{"formula": "SnTe", "sg": "Pnma", "case": "start: HSE06", "xc": "G0W0 from HSE06", "least direct gap by G0W0 from HSE06 [eV]": 0.87, "excess of the least direct gap over the band gap by G0W0 from HSE06 [eV]": 0.45, "measured": "SnTe (rock salt, Fm-3m): band gap 0.18 eV"}
{"formula": "Se2Zr", "sg": "P-3m1", "case": "start: HSE06", "xc": "G0W0 from HSE06", "least direct gap by G0W0 from HSE06 [eV]": 1.95, "excess of the least direct gap over the band gap by G0W0 from HSE06 [eV]": 1.01, "measured": "smallest direct gap 1.61 eV"}
{"formula": "Ba3RuO7", "sg": "P4/mbm", "case": "start: HSE06", "xc": "G0W0 from HSE06", "least direct gap by G0W0 from HSE06 [eV]": 0.50, "excess of the least direct gap over the band gap by G0W0 from HSE06 [eV]": 0.09}
{"formula": "Ba2Cu2S5Zr", "sg": "C2/m", "case": "start: HSE06", "xc": "G0W0 from HSE06", "least direct gap by G0W0 from HSE06 [eV]": 1.15, "excess of the least direct gap over the band gap by G0W0 from HSE06 [eV]": 0.23}
{"formula": "FNO", "sg": "P212121", "case": "start: HSE06", "xc": "G0W0 from HSE06", "least direct gap by G0W0 from HSE06 [eV]": 8.49, "excess of the least direct gap over the band gap by G0W0 from HSE06 [eV]": 0.27}
{"formula": "β-TaON", "sg": "P21/c", "case": "start: HSE06", "xc": "G0W0 from HSE06", "least direct gap by G0W0 from HSE06 [eV]": 3.56, "excess of the least direct gap over the band gap by G0W0 from HSE06 [eV]": 0.21, "measured": "smallest direct gap 2.67 eV (powder, optical)"}
{"formula": "As4CdIn4Se", "sg": "R3m", "case": "start: HSE06", "xc": "G0W0 from HSE06", "least direct gap by G0W0 from HSE06 [eV]": 0.42, "excess of the least direct gap over the band gap by G0W0 from HSE06 [eV]": 0.00}
{"formula": "Sr2OCl2", "sg": "Ibam", "case": "start: HSE06", "xc": "G0W0 from HSE06", "least direct gap by G0W0 from HSE06 [eV]": 6.23, "excess of the least direct gap over the band gap by G0W0 from HSE06 [eV]": 0.03}
{"formula": "As2Ge2Te5", "sg": "P-3m1", "case": "start: HSE06", "xc": "G0W0 from HSE06", "least direct gap by G0W0 from HSE06 [eV]": 0.64, "excess of the least direct gap over the band gap by G0W0 from HSE06 [eV]": 0.12}